C5H5CdIN6O (P21/c): calculated and measured properties

Volume. Calculations give 14 Å³/atom with r2SCAN+rVV10. Measurements give 14.42 Å³/atom (296 K, diffraction).